DFT results

When C7H10NO5P (P-1) (under 2 GPa) is calculated with M06-SX, the calculated band gap is 4.71 eV.

When LiMgNiPb (F-43m) is calculated with RPA@r2SCAN (remark: doubtful: it includes the strain energy of another functional's geometry), the energy of formation is -0.21 eV per atom.

We ran DFT (PBEsol) on Hf6HgBi2 (P-62m) (remark: without LO-TO splitting) and found that its top optical phonon is 175 cm⁻¹.

When LiNbO3-type ZnTiO3 is calculated with PBEsol+DMFT, the largest lasting moment of a d shell in the paramagnet is 0.017 μB and the largest instantaneous moment of a d shell is 1.169 μB.

When VMnIrCo (Pmmm) is calculated with DFT (PBEsol), the energy of formation is -0.31 eV per atom.

We ran WC on Sr2In (P-62m) and found that its lowest optical phonon at the zone centre (negative if imaginary) is 40.23 cm⁻¹.

When OsTlBr6 (R-3m) (+0.75% uniaxial deformation along [11-20]) is calculated with r2SCAN meta-GGA (remark: doubtful), the mean electron mass is 2.08 electron masses.

When SrFe7O12 (Im-3) is calculated with AM05 (remark: doubtful: it includes the strain energy of another functional's geometry), the energy of formation is -1.32 eV per atom.

When CsRb2CdF5 (Immm) is calculated with DFT-LDA, the volume is 19.0 Å³ per atom.

We ran HSE06 hybrid DFT on Ta3W4 (I4/mmm) and found that its density of states within about 0.2 eV of the Fermi level is 0.523 states/eV per atom.

We ran MACE-MPA-0 (machine-learned potential) on NiAu8In5 (Amm2) (remark: doubtful: it relaxed to a cell whose proportions differ from the given one's by over 8%) and found that its energy of formation is -0.09 eV per atom.

We ran DFT (PBEsol) on Pd6CoSi7 (P4/mmm) and found that its density of states within about 0.4 eV of the Fermi level is 0.428 states/eV per atom, its shear modulus (Hill average) is 35.12 GPa, its Young's modulus (Hill average) is 99.00 GPa, its elastic constant C11 is 218.8 GPa, its elastic constant C12 is 150.7 GPa and its elastic constant C13 is 173.8 GPa.

We ran HSE06 hybrid DFT on Cu2HgSnSSe3 (Aem2) (remark: doubtful: it includes the strain energy of another functional's geometry) and found that its energy of formation is -0.35 eV per atom.

When TiWNi2Si2 (P2_1/m) is calculated with DFT (PBEsol), the density of states within about 0.4 eV of the Fermi level is 0.620 states/eV per atom.

When SrTlO6Br (P312) is calculated with HSE06 hybrid DFT, the shear modulus (Hill average) is 35.95 GPa, the Young's modulus (Hill average) is 94.74 GPa, the elastic constant C11 is 185.7 GPa, the elastic constant C12 is 110.0 GPa, the elastic constant C13 is 43.38 GPa and the elastic constant C33 is 94.57 GPa.

We ran DFT (PBEsol) on RhCo5Ni4 (P3m1) (-1.5% isotropic strain within the (0001) plane) and found that its lattice constant a is 2.462 Å, its lattice constant c is 20.19 Å, its density is 9.913 g/cm³, its mean distance to the nearest neighbour is 2.432 Å, its shortest distance from Ni to its first shell of neighbours is 2.430 Å and its longest distance from Ni to its first shell of neighbours is 2.593 Å.

When CrCo2PdN (P4/mmm) is calculated with r2SCAN meta-GGA, the net moment is 1.27 μB per atom.

We ran DFT (PBEsol) on SrLaGaO4 (I4mm) (remark: without LO-TO splitting) and found that its top optical phonon is 650 cm⁻¹. Experiment gives SrLaGaO4 (alloy, I4/mmm) a highest zone-centre phonon of 663.2 cm⁻¹ (300 K, infrared reflectance fit).

We ran HSE12 on ordered Hf0.75Ti0.25RhSi (Cc) and found that its density of states within about 0.4 eV of the Fermi level is 0.449 states/eV per atom.

When Co6Ni2SiGe3 (P3m1) is calculated with PET-OMat-S (machine-learned potential), the shear modulus (Hill average) is 38.75 GPa, the Young's modulus (Hill average) is 108.8 GPa, the elastic constant C11 is 286.4 GPa, the elastic constant C12 is 221.2 GPa, the elastic constant C13 is 99.04 GPa and the elastic constant C33 is 308.3 GPa.

We ran DFT (PBEsol) on TaNbO5 (Immm) and found that its energy of formation is -2.83 eV per atom.

When Fe7Ni3 (C2/m) (+2% uniaxial strain along [001], other dimensions held) is calculated with HSE06 hybrid DFT, the density of states within about 0.2 eV of the Fermi level is 0.350 states/eV per atom, the spin polarisation near the Fermi level is -41.64 % and the largest spin moment on one atom is 3.214 μB.

We ran r2SCAN meta-GGA on La2PtAuGa4Al8 (I4/mmm) and found that its energy of formation is -0.68 eV per atom.

We ran DFT (PBEsol) on Y2CoAgO6 (R-3) and found that its energy of formation is -2.07 eV per atom.